Calculated properties

Compound, Space group, Case, expt., Method, Remark, Computed minimum direct band gap [eV]
SbNi₂AlO₆, R3, "biaxial ε∥ = +2%, (0001) plane", -, PBE, -, 0.871
WMoSe4, P-3m1, -1.5% uniaxial strain along [11-20], "unstrained WMoSe4 (alloy, P63/mmc): smallest direct gap = 1.6 eV (80 K, reflectance)", PBE+D3(BJ), -, 1.378
Ga₂PF, R3m, -, -, rSCAN, -, 1.317
titania(B), C2/m, "+3% (001) biaxial strain, out-of-plane dimension fixed", "unstrained TiO2 (anatase, I41/amd): smallest direct gap = 3.5 eV", PBEsol, -, 2.756
t-zirconium oxide, -, "uniaxial [100] strain of +1.6%, laterally clamped", "ZrO2 (tetragonal, P42/nmc): smallest direct gap = 5.87 eV (film, nanostructure, 5 nm layers in Al2O3 nanolaminate, Al2O3 absorption subtracted, optical transmission and reflection)", HSE06@PBE, -, 6.076
AlInZnO₄, R3m, -, -, PBE+D3(BJ), -, 1.795
NaBeSb, P63/mmc, -2.4% biaxial strain in the (0001) plane, -, GW (G0W0 from PBE), -, 2.014
InSbSTe₂, -, 2D sheet, -, PBEsol, -, 0.893
cubic BZO, Pm3̄m, "biaxial ε∥ = +3%, (001) plane", "unstrained BaZrO3 (cubic perovskite, Pm-3m): smallest direct gap = 5.3 eV (Gamma-Gamma)", HSE06@PBE, -, 5.008
SnCs₂BrClI₄, I4mm, -, -, r²SCAN, -, 0.759
AlGa₃P₄, P4̄m2, -, -, GW (G0W0 from PBE), -, 2.163
Zn₂CdMgO₄, Amm2, +1% uniaxial strain parallel to [100], -, r2SCAN+D3(BJ), -, 1.129
AlTaO4, Pbcn, +0.5% biaxial strain in the (001) plane, -, HSE06, -, 4.952
MoWS₃Te, P3m1, -, -, r2SCAN+rVV10, -, 1.329
GeSiO4, F-43m, -, -, revPBE, -, 4.514
ZrHf₂SiO₈, P4̄m2, pressure: 1.5 GPa, -, PBE, -, 1.689
Mg₃SeTe₂, Imm2, "biaxial ε∥ = +1.5%, (010) plane", -, r²SCAN, -, 2.822
MoSe2, -, "sheet, +1% biaxial strain in its plane", -, PBEsol, -, 1.467
GeSi₃O₈, Immm, pressure: 6 GPa, -, PBEsol+D3, -, 3.885
Bi₂LaO₄Cl, P4/mmm, -, "Bi2LaO4Cl (P21/c): band gap = 2.79 eV (powder, optical absorption edge)", PBE0@PBE, -, 3.418
AlGa₂N₃, P3m1, -, "AlGa2N3 (alloy, P63mc): band gap = 4.09 eV (film, photoluminescence peak)", PBE+D3(BJ), -, 2.382
Zn4S3Se, P3m1, -, -, GW (G0W0 from PBE), -, 2.776
scandium aluminate (ScAlO₃), R3c, "biaxial ε∥ = +0.8%, (0001) plane", -, LDA, -, 4.823
wurtzite aluminium phosphide, -, pressure: 2 GPa, "AlP (zincblende, F-43m) at ambient pressure: smallest direct gap = 3.63 eV (at zone centre, extrapolated to 0 K)", HSE06@PBE, -, 3.307
TiZrSrBaO₆, Pmm2, -, -, PBE, -, 2.504
Mo₃WS₈, P6̄m2, -, -, WC, -, 1.563
ScYAlN3, P3m1, -, -, r²SCAN, -, 1.980
gallium(III) nitride (GaN), -, "biaxial ε∥ = +3%, (112̄0) plane", "unstrained GaN (2H, P63mc): band gap = 3.4 eV", GW (G0W0 from PBE), -, 2.486
Si₂GeN₄, P2₁/m, -, -, HSE06@PBE, -, 5.558
Pb3Ti2SnO9, P4mm, -, -, r²SCAN, -, 2.469
Cd₂SeTe, R3m, -, -, PBE, doubtful: the gap is so narrow that the bands may be crossed or inverted, 0.141
Pb2SSe, P2/m, +1% biaxial strain in the (010) plane, "unstrained PbS0.5Se0.5 (alloy, Fm-3m): band gap = 0.33 eV (300 K)", HSE06, -, 0.752